Q: What does r²SCAN give for Ca3WO6 (space group P21/c) (biaxially strained by +1.2% in the (100) plane) (remark: without LO-TO splitting)?
A: The highest zone-center phonon frequency is 802 cm-1.
Experimentally, unstrained Ca3WO6 (P21/c) has a highest zone-centre phonon of 811 cm⁻¹ (powder, Raman).

Q: What does EAM (force field) give for W3Ta (space group Ama2) (remark: without LO-TO splitting)?
A: The highest zone-center phonon frequency is 262 cm-1.

Q: What does GGA-PBEsol give for Be2SnGeP4 (space group I-4) ((001)-plane biaxial strain: -1.5%, cell clamped out of plane) (remark: without LO-TO splitting)?
A: The highest zone-center phonon frequency is 647 cm-1.

Q: What does r²SCAN give for Cs2InBiI6 (space group R-3) (remark: without LO-TO splitting)?
A: The highest zone-center phonon frequency is 111 cm-1.

Q: What does PET-OMat-S (machine-learned potential) give for Ca2PtNi3 (space group R-3m) (remark: without LO-TO splitting)?
A: The highest zone-center phonon frequency is 235 cm-1.

Task: estimate the GGA-PBEsol result for Zr4CN (space group Cmmm) (biaxially strained by +1% in the (010) plane) (remark: without LO-TO splitting).
Answer: highest zone-center phonon frequency 593 cm-1

Q: What does optB88-vdW give for ordered PbSi0.5Ge1.5 (space group P3m1) (remark: without LO-TO splitting)?
A: The highest zone-center phonon frequency is 282 cm-1.

Q: What does GGA-PBEsol give for Ti2MoSn (space group Cmcm) (remark: without LO-TO splitting)?
A: The highest zone-center phonon frequency is 311 cm-1.

Q: What does GGA-PBEsol give for YSb (space group P63/mmc) (remark: without LO-TO splitting)?
A: The highest zone-center phonon frequency is 203 cm-1.

Task: estimate the GGA-PBEsol result for In2AlGaSe4 (space group P1) (remark: without LO-TO splitting).
Answer: highest zone-center phonon frequency 371 cm-1

Q: What does HSE give for SrSnS2 (space group R-3m) (remark: without LO-TO splitting)?
A: The highest zone-center phonon frequency is 244 cm-1.

Q: What does HSE give for Sr2Y2CuAgSe6 (space group Amm2) (remark: without LO-TO splitting)?
A: The highest zone-center phonon frequency is 201 cm-1.